Simulation summary

Pb5SnSe6 in P2/m; hybrid DFT (HSE06); volume: 29.0 Å³ per atom
In3AsSb2 in C2/m; PET-MAD-S 1.6 (machine-learned potential); volume: 27.2 Å³ per atom
KLuO2 in R-3m; r2SCAN+D3(BJ)-ATM; volume: 15.1 Å³ per atom
Cs2AgNbS4 in Fddd; DFT (r2SCAN); volume: 33.2 Å³ per atom [observed: volume 32.21 Å³/atom (diffraction)]
Sc4CuAg5 in Cmmm; DFT-PBEsol; volume: 18.1 Å³ per atom
Sn2Ge2SeTe3 in Cm; DFT-PBEsol; volume: 27.3 Å³ per atom
EuC2 in I4/mmm; MACE-MPA-0 (machine-learned potential); volume: 17.2 Å³ per atom [observed: EuC2 (C2/c): volume 18.70 Å³/atom (298 K, diffraction)]
CuAuO2 in P2_1/m; r2SCAN+D3(BJ); volume: 12.8 Å³ per atom